{"compound": "monoclinic Ba4Ge3Si5", "space_group": "C2, #5", "method": "PET-OMat-S (machine-learned potential)", "Hill shear modulus [GPa]": 25.08, "E_Hill [GPa]": 62.35, "highest zone-center phonon frequency of the computed cell [cm-1]": 373.3, "E_mix (ref. BaGe2 and BaSi2, both I41/amd) [meV/atom]": 13.89}
{"compound": "hexagonal Mg3SeTe2", "space_group": "P63mc, #186", "system": "In substitutional on Mg (next to 1 Se and 3 Te), 1-in-18 replacement", "method": "revPBE+D3", "remark": "doubtful", "total spin moment per cell [Bohr magnetons]": 0.333, "largest on-site spin moment [Bohr magnetons]": 0.095}
{"compound": "tetragonal Al4CuRu", "space_group": "P4/mmm, #123", "method": "PBE", "D(E) averaged from about 0.4 eV below to about 0.4 eV above E_F [states/eV per atom]": 0.382}
{"compound": "rhombohedral AgBrGaN", "space_group": "R3m, #160", "system": "(11-20) surface, 10.0 Å thick layer", "method": "PBEsol", "calculated band-gap energy [eV]": 0.70}
{"compound": "orthorhombic N2OSi2", "space_group": "Cmc21, #36", "system": "(010) surface, 5.5 Å thick layer", "method": "r2SCAN", "surface energy σ [J m⁻²]": 2.26}
{"compound": "monoclinic Ge2N4Sn", "space_group": "Pm, #6", "method": "PBEsol", "electron band mass [m_0]": 0.19}
{"compound": "rhombohedral MgPbSeTe", "space_group": "R3m, #160", "system": "(11-20) surface, 8.5 Å thick layer", "method": "r2SCAN", "EA [eV]": 3.36}
{"compound": "AlGa3As4", "space_group": "Cm", "system": "(010) surface, 9.9 Å film", "method": "HSE06@PBE", "calculated minimum direct energy gap [eV]": 2.203, "measured": "Ga0.75Al0.25As (alloy, F-43m): band gap = 1.81 eV (film, 300 K, direct, reflectivity)"}
{"compound": "NbWAlC", "space_group": "P63mc", "system": "neutral W vacancy, 32-atom cell", "method": "PBEsol", "D(E) averaged from about 0.4 eV below to about 0.4 eV above E_F [states/eV per atom]": 0.364}
{"compound": "orthorhombic NbSi4W", "space_group": "Cmmm, #65", "method": "PET-OMat-S (machine-learned potential)", "remark": "without LO-TO splitting", "highest phonon wavenumber at q = 0 (without LO–TO splitting) [cm-1]": 384}
{"compound": "orthorhombic O4SiSn", "space_group": "Cmmm, #65", "system": "(010) surface, 12.9 Å thick layer", "method": "PBE", "EA [eV]": 5.74}
{"compound": "CuPt-ordered InGaAs2", "space_group": "R3m", "system": "(11-20) surface, 10.4 Å film", "method": "HSE03", "IP [eV]": 5.16}
{"compound": "trigonal STe2Zn3", "space_group": "P3m1, #156", "system": "(11-20) surface, 8.3 Å thick layer", "method": "MACE-MPA-0 (machine-learned potential)", "surface energy σ [J m⁻²]": 0.15}
{"compound": "orthorhombic MnO3Se", "space_group": "Pnma, #62", "system": "(100) surface, 9.0 Å thick layer", "method": "LDA", "remark": "not the ground state", "net magnetic moment μ [μ_B/atom]": 1.00}
{"compound": "orthorhombic Ag7Ca2", "space_group": "Cmcm, #63", "method": "PET-OMat-S (machine-learned potential)", "formation energy from the elements [eV/atom]": -0.24, "measured": "formation enthalpy = -169 kJ/mol, or -0.195 eV per atom (by solution calorimetry)"}
{"compound": "hcp Ni", "space_group": "P63/mmc, #194", "system": "(10-10) surface, 10.6 Å thick layer", "method": "LDA", "remark": "doubtful: it includes the strain energy of another functional's geometry", "surface energy σ [J m⁻²]": 2.57, "measured": "Ni (Fm-3m): mean surface energy = 2.28 J/m²"}
{"compound": "SrS2", "space_group": "I4/mcm", "system": "Br substituting for S, 1 in 16", "method": "LAK", "remark": "doubtful", "total spin moment per cell [Bohr magnetons]": 0.333, "largest on-site spin moment [Bohr magnetons]": 0.162}
{"compound": "Co2NiAl", "space_group": "I4/mmm", "system": "(100) surface, 3.5 Å film", "method": "EAM (force field)", "surface energy σ [J m⁻²]": 1.70}
{"compound": "tetragonal Ba2O6PbSn", "space_group": "I4/m, #87", "system": "(100) surface, 8.9 Å thick layer", "method": "PBE0@PBE", "remark": "doubtful: differences from other cells or methods may come from unequal k-meshes, smearings or other settings", "calculated minimum direct energy gap [eV]": 2.481}
{"compound": "orthorhombic GePdPtSi", "space_group": "Pmn21, #31", "method": "MACE-MPA-0 (machine-learned potential)", "remark": "without LO-TO splitting", "highest phonon wavenumber at q = 0 (without LO–TO splitting) [cm-1]": 340}
{"compound": "trigonal Te", "space_group": "P3121, #152", "system": "(0001) surface, 9.9 Å thick layer", "method": "PBE", "surface energy σ [J m⁻²]": 0.34}
{"compound": "orthorhombic Na2O4Se", "space_group": "Fddd, #70", "system": "neutral O monovacancy, 28-atom supercell, elemental reference states", "method": "MACE-MPA-0 (machine-learned potential)", "energy of formation [eV]": 1.47}
{"compound": "FeSi-type AlPt", "system": "(001) surface, 7.3 Å thick layer", "method": "r2SCAN", "calculated band-gap energy [eV]": 0.00, "measured": "bulk AlPt (P213): band gap = 0 eV (a metal, no gap)"}
{"compound": "tetragonal AlInLi2S4", "space_group": "I-4, #82", "system": "Ga substitutional on In, 1-in-4 replacement", "method": "PBE+D3(BJ)", "calculated max. energy gap near E_F [eV]": 3.060, "calculated energy gap between occupied and unoccupied states [eV]": 3.060}
{"compound": "ZB AsGa", "system": "(110) surface, 10.0 Å thick layer", "method": "r2SCAN", "surface energy σ [J m⁻²]": 0.72, "measured": "surface energy = 0.86 J/m² (zinc-blende, (110) face)"}
{"compound": "monoclinic GaInO3", "space_group": "Cm, #8", "system": "neutral O monovacancy (site 2 of 6), 30-atom supercell, elemental reference states", "method": "MACE-MPA-0+D3(BJ) (machine-learned potential)", "energy of formation [eV]": 3.02}
{"compound": "WMoN2", "space_group": "P3m1", "method": "r2SCAN", "lattice constant a [Å]": 2.848, "length of lattice vector c [Å]": 23.02}
{"compound": "monoclinic O4PSb", "space_group": "P21/m, #11", "system": "Sn substitutional on P, 1-in-4 replacement", "method": "MACE-MPA-0+D3(BJ) (machine-learned potential)", "substitutional energy [eV]": 4.40}
{"compound": "trigonal Hg2SeTe", "space_group": "P3m1, #156", "system": "(11-20) surface, 9.1 Å thick layer", "method": "MACE-MPA-0 (machine-learned potential)", "surface energy σ [J m⁻²]": 0.06}
{"compound": "ZnSnPAs", "space_group": "Cc", "method": "PET-OMAD-S (machine-learned potential)", "remark": "without LO-TO splitting", "highest phonon wavenumber at q = 0 (without LO–TO splitting) [cm-1]": 329}
{"compound": "TiCrSi2", "space_group": "Imm2", "method": "PBEsol", "lowest optical phonon frequency at Γ (imaginary shown as negative) [cm-1]": 165.8}
{"compound": "orthorhombic Ga3P2Sb", "space_group": "Imm2, #44", "system": "(010) surface, 12.2 Å thick layer", "method": "PBEsol", "remark": "doubtful: it includes the strain energy of another functional's geometry", "surface energy σ [J m⁻²]": 0.84}